Computed values

## Mg8SeTe7 (R3m, No. 160)
DFT (PBEsol) results
average volume per atom: 32.4 Å³/atom

## LaPt2Al2 (P4/nmm)
DFT-LDA results
remark: doubtful: it includes the strain energy of another functional's geometry
E_f: -1.08 eV atom⁻¹

## GeSe2 (Fdd2, No. 43)
DFT (r2SCAN) results
me*: 3.58 m_0

## InBSb2 (R3m)
DFT (PBEsol) results
E_f: 0.44 eV atom⁻¹

## Al4NSb3 (Amm2, No. 38), under an applied pressure of 4 GPa
DFT-LDA results
average volume per atom: 20.3 Å³/atom

## Rb2TaSBr5 (I4mm, No. 107)
EV93 results
remark: doubtful
me*: 1.55 m_0

## Cu3Au-type TiPt3, [001] axis strained uniaxially by +1%
TPSS results
average volume per atom: 15.2 Å³/atom
observed: unstrained TiPt3 (Pm-3m): volume 14.80 Å³/atom (diffraction)

## Sr5CaCd4 (P4/mmm, No. 123), under biaxial strain of +2% in the (001) plane
DFT (PBEsol) results
average volume per atom: 35.1 Å³/atom